{"formula": "Ta₂Ti₃Pt₃", "sg": "Cmmm", "xc": "MACE-MPA-0 (machine-learned potential)", "ΔH_f [eV atom⁻¹]": -0.61}
{"formula": "BaAuNiSn₂", "case": "(100)-cut slab, about 9 Å thick (on the ordered crystal's own axes), with In for the outermost Sn", "xc": "HSE06 hybrid DFT", "WF [eV]": 3.50}
{"formula": "SnGeSb₄Te₈", "sg": "C2/m", "case": "two-dimensional (2D) nanosheet, 2 layers", "xc": "r2SCAN+rVV10", "average distance from each atom to its closest neighbor [angstrom]": 3.001, "thickness between the outermost atoms [angstrom]": 24.86, "average spacing between adjacent layers [angstrom]": 13.91}
{"formula": "SnSiO₄", "sg": "Cmmm", "case": "neutral interstitial F, 24-atom cell, from the pure elements", "xc": "SevenNet-l3i5 (machine-learned potential)", "energy of formation [eV]": 0.98}
{"formula": "Ta₈Sn", "sg": "I4/mmm", "case": "(110) slab, 13.9 Å film", "xc": "HSE06 hybrid DFT", "computed VBM–CBM gap [eV]": 0.00}
{"formula": "Ni₃CuAl₄", "sg": "Im-3m", "xc": "SG4", "D(E) averaged from about 0.4 eV below to about 0.4 eV above E_F [states/eV per atom]": 0.347}
{"formula": "ZrMoSe₄", "sg": "Cm", "case": "two-dimensional (2D) nanosheet, 1 layer", "xc": "HSE06+D3(BJ)", "VBM depth below vacuum [eV]": 6.26}
{"formula": "Rb3NiO2", "sg": "P42/mnm", "case": "(100) surface, 12.5 Å film", "xc": "HSE06 hybrid DFT", "VBM depth below vacuum [eV]": 1.65}
{"formula": "MoNi₁₄Ge", "sg": "P4/mmm", "case": "Pt incorporated on the Ni sublattice (site 4 of 5), 1 in 28", "xc": "DFT (PBEsol)", "lattice parameter along the a axis [angstrom]": 5.024, "unit-cell edge length c [angstrom]": 6.963, "mean dopant–neighbour distance over the 12 closest atoms [angstrom]": 2.560, "ΔV_atom/V_atom [%]": 1.804}
{"formula": "Ba₂HfOS₃", "sg": "Immm", "case": "(010) slab, 10.0 Å film", "xc": "DFT (PBEsol)", "computed VBM–CBM gap [eV]": 1.75}
{"formula": "Mg6ZnIn2", "sg": "P-62m", "xc": "r2SCAN meta-GGA", "lattice parameter along the a axis [angstrom]": 8.099, "unit-cell edge length c [angstrom]": 3.397, "ρ_calc [g/cm^3]": 3.794, "average distance from each atom to its closest neighbor [angstrom]": 2.881, "mean separation ⟨d⟩ between indium and its 11 closest neighbors [angstrom]": 3.118}
{"formula": "SrCaZnAs2", "sg": "Cmc21", "case": "(010) surface, 8.2 Å film", "xc": "vdW-DF3-opt2", "VBM depth below vacuum [eV]": 2.88}
{"formula": "LaLu2AlO6", "sg": "Pmn21", "xc": "SevenNet-0 (machine-learned potential)", "G_VRH [GPa]": 48.10, "modulus of elasticity (Hill average) [GPa]": 128.5, "Poisson's ratio (Voigt–Reuss–Hill average)": 0.336, "longitudinal sound velocity v_l (polycrystalline) [km/s]": 5.035, "aggregate shear-wave velocity V_S [km/s]": 2.502, "Θ_D (elastic) [K]": 353.5}
{"formula": "Sn₄GeSe₁₀", "sg": "P-3m1", "case": "vanadium incorporated on the Sn sublattice (site 2 of 2), 1 in 12", "xc": "rVV10", "energy of substitution [eV]": -0.77}
{"formula": "NiCu", "sg": "P6₃/mmc", "case": "neutral vacancy on the Cu sublattice, 36-atom cell", "xc": "r2SCAN meta-GGA", "mean radial shift ⟨Δr⟩ of the defect's first neighbours (negative if inward) [angstrom]": -0.029, "maximum host-atom displacement [angstrom]": 0.038}
{"formula": "MgGa₂", "sg": "P6₃/mmc", "xc": "r2SCAN+SOC", "V/N [A^3/atom]": 18.3, "measured": "volume 19.01 Å³/atom (diffraction)"}
{"formula": "Ba₂LuIrO₆", "sg": "Fm-3m", "case": "neutral vacancy on the O sublattice, 30-atom cell", "xc": "HSE06 hybrid DFT", "M_tot per cell [μ_B]": 6, "largest local magnetic moment (spin contribution) [μ_B]": 1.269}
{"formula": "delafossite CuAlO₂", "sg": "R-3m", "case": "Se incorporated on the Al sublattice, 1 in 7", "xc": "r2SCAN-L", "remark": "doubtful: it includes the strain energy of another functional's geometry", "energy of substitution [eV]": 9.97}
{"formula": "Y3Sc7", "sg": "C2/m", "case": "(110) surface, 9.0 Å film", "xc": "SG4", "D(E) averaged from about 0.2 eV below to about 0.2 eV above E_F [states/eV per atom]": 2.254}
{"formula": "Cd3Hg2ZnS6", "sg": "P3m1", "case": "I substituting for S (next to 4 Cd), 1 in 18", "xc": "r2SCAN+rVV10", "computed largest spacing between adjacent energy levels near the Fermi level [eV]": 0.443, "computed energy gap between occupied and unoccupied states [eV]": 0.000}
{"formula": "CuAg3Sn2S4Se2", "sg": "P1", "xc": "TM", "remark": "doubtful: it includes the strain energy of another functional's geometry", "ΔH_f [eV atom⁻¹]": -0.20}
{"formula": "TiV₃O₈", "sg": "Pm", "xc": "DFT-LDA", "largest local magnetic moment (spin contribution) [μ_B]": 1.159}
{"formula": "TaNbVW", "case": "(110)-cut slab, about 11 Å thick, with Hf for the outermost Nb", "xc": "DFT (PBEsol)", "WF [eV]": 4.63}
{"formula": "GaN", "case": "Cl incorporated on the N sublattice, 5.56% Cl", "xc": "HSE06 hybrid DFT", "remark": "doubtful", "M_tot per cell [μ_B]": 0.250, "largest local magnetic moment (spin contribution) [μ_B]": 0.017}
{"formula": "In7GaAs8", "sg": "I-4m2", "case": "Te substituting for As (next to 4 In), 1 in 16", "xc": "MS1", "remark": "doubtful: it includes the strain energy of another functional's geometry", "energy of substitution [eV]": 0.42}
{"formula": "Sn₂Ge₂S₃Se₅", "sg": "Pm", "case": "two-dimensional (2D) nanosheet, 1 layer", "xc": "rVV10", "cleavage energy [J m⁻²]": 0.38}
{"formula": "Ag₄Cu", "sg": "I4/mmm", "case": "neutral antisite Ag on the Cu sublattice, 25-atom cell", "xc": "rev-vdW-DF2", "D(E) averaged from about 0.4 eV below to about 0.4 eV above E_F [states/eV per atom]": 0.259}
{"formula": "SC16 GaAs", "case": "W incorporated on the Ga sublattice, 1 in 16", "xc": "r2SCAN meta-GGA", "energy of substitution [eV]": 3.05}
{"formula": "Cu₂Al₃", "sg": "Fmmm", "xc": "r2SCAN meta-GGA", "D(E) averaged from about 0.4 eV below to about 0.4 eV above E_F [states/eV per atom]": 0.323}
{"formula": "CsCl₂", "sg": "I4/mmm", "case": "Ba incorporated on the Cs sublattice, 1 in 10", "xc": "DFT (PBEsol)", "remark": "doubtful: the cell's symmetry or starting geometry may have kept it from a lower structure", "energy of substitution [eV]": -2.27}
{"formula": "Cu₂CdGeSe₂Te₂", "sg": "Fmm2", "xc": "OFR2", "remark": "doubtful: it includes the strain energy of another functional's geometry", "ΔH_f [eV atom⁻¹]": -0.26}
{"formula": "SrCaTi₂O₆", "sg": "I-42m", "case": "(100) slab, 5.4 Å film", "xc": "DFT (PBEsol)", "computed VBM–CBM gap [eV]": 3.29}